Within SevenNet-l3i5 (machine-learned potential), chromium manganese vanadium oxide (CrMnV₂O₇) (C2) is found to have a cell volume per atom of 12.6 Å^3/atom.
As measured, Sn (I41/amd) at ambient pressure has a volume of 27.05 Å³/atom (diffraction). Within DFT-PBE, hcp Sn (P6₃/mmc) (under 4.5 GPa pressure) is found to have a cell volume per atom of 25.6 Å^3/atom.